Computed values

When NiCu3 in Cmmm (+1.2% biaxial strain in the (100) plane) is calculated with PBEsol, the density of states within about 0.2 eV of the Fermi level is 0.496 states/eV per atom, the mean Fermi velocity is 5.036 10⁵ m/s, the energy relative to the unstrained cell is 2.612 meV/atom and the mean in-plane stress, positive in tension is 3.522 GPa.
When AuCdSb3 in I4mm is calculated with rVV10, the volume is 27.7 Å³/atom.
When B2 TaRu is calculated with AM05+SOC, the density of states within about 0.2 eV of the Fermi level is 1.547 states/eV per atom and the mean Fermi velocity is 3.223 10⁵ m/s.
When In3PAsSb in Pm is calculated with PBE, the lattice constant a is 7.671 Å, the lattice constant b is 4.424 Å, the lattice constant c is 10.86 Å, the density is 5.156 g/cm³, the mean distance to the nearest neighbour is 2.664 Å and the β of the conventional cell is 90.00 °.
We ran HSE06@PBE on Na4B2O5 in C2/c (-1% biaxial strain in the (100) plane) and found that its calculated smallest direct gap is 5.503 eV.
We ran LAK on MoAl in R-3m and found that its density of states within about 0.2 eV of the Fermi level is 0.550 states/eV per atom and its mean Fermi velocity is 6.298 10⁵ m/s.
We ran GFN1-xTB (tight binding) on SnTi3Se8 in P-4 (remark: doubtful: it relaxed to a cell whose proportions differ from the given one's by over 8%) and found that its volume is 24.5 Å³/atom.
We ran HSE06 on S in P3221 and found that its calculated band gap is 2.77 eV. Experiment gives S (orthorhombic, Fddd) a band gap of 2.6 eV.
When HoMn2Co3As3 in Cmcm is calculated with PBE, the volume is 14.9 Å³/atom.
When cubic SrMnO3 is calculated with r2SCAN+rVV10, the elastic Debye temperature is 701.2 K.
We ran PET-MAD-S 1.6 (machine-learned potential) on Ca3PbF8 in Cmmm and found that its bulk modulus is 81 GPa.
We ran PBE on MgMnOSe in Pm (-1% biaxial strain in the (010) plane) and found that its lattice constant a is 6.207 Å, its lattice constant b is 3.341 Å, its lattice constant c is 6.405 Å, its density is 4.766 g/cm³, its mean distance to the nearest neighbour is 2.256 Å and its shortest distance from Mg to its first shell of neighbours is 2.128 Å.
We ran PBEsol on HCoO2 in P-1 (on the lattice of HFeO2) and found that its mean distance to the nearest neighbour is 1.586 Å and its mean distance from the Co site to its 6 nearest neighbours is 1.968 Å.
We ran SCAN on InLiO in P4/mmm and found that its density of states within about 0.4 eV of the Fermi level is 0.142 states/eV per atom.
When WMoTe4 in P-6m2 is calculated with LDA (remark: without LO-TO splitting), the top optical phonon is 295 cm-1.
We ran r2SCAN on bct Si in I4/mmm and found that its shear modulus (Hill average) is 50.49 GPa, its Young's modulus (Hill average) is 127.2 GPa, its elastic constant C11 is 151.1 GPa, its elastic constant C12 is 58.83 GPa and its elastic constant C13 is 44.45 GPa. As measured, Si (Fd-3m) has a shear modulus of 68.1 GPa (treated as isotropic solid) and a Young's modulus of 170 GPa (single crystal, LSI chip).
When ordered Mg0.25Hg0.75Se0.5Te0.5 in P3m1 is calculated with PET-OMat-S (machine-learned potential) (remark: without LO-TO splitting), the top optical phonon is 256 cm-1.
When FeOF in Pmn21 (-3.6% biaxial strain in the (001) plane) is calculated with r2SCAN, the net moment is 0.00 μB/atom.
We ran PBE on ordered Zr0.75Hf0.25O2 in I-42m and found that its density is 7.000 g/cm³, its mean distance to the nearest neighbour is 2.072 Å, its lattice constant a is 5.111 Å and its lattice constant c is 10.54 Å.
We ran PBE+U on LiSr2Fe3O6 in Fmmm and found that its volume is 13.9 Å³/atom.
We ran r2SCAN on SiO2 in Ima2 (+1.5% biaxial strain in the (001) plane, other dimensions held) and found that its mean electron mass is 0.59 m_e. Experiment gives SiO2 (amorphous) an electron mass of 0.5 m_e (film, tunnelling effective mass, thermally grown thin oxide, Fowler-Nordheim tunnelling).
When CaMnSnO4 in Imma (+3% uniaxial strain along [100], other dimensions held) is calculated with PBE (remark: doubtful), the density of states within about 0.4 eV of the Fermi level is 0.093 states/eV per atom and the spin polarisation near the Fermi level is 61.71 %.
When Na2PtO2 in Immm (-1.2% biaxial strain in the (001) plane) is calculated with PBE, the volume is 13.9 Å³/atom. Measurements on unstrained Na2PtO2 (Immm) find a volume of 13.71 Å³/atom (diffraction).
When Ba2NiGaF9 in P21 is calculated with r2SCAN, the largest spin moment on one atom is 1.750 μB.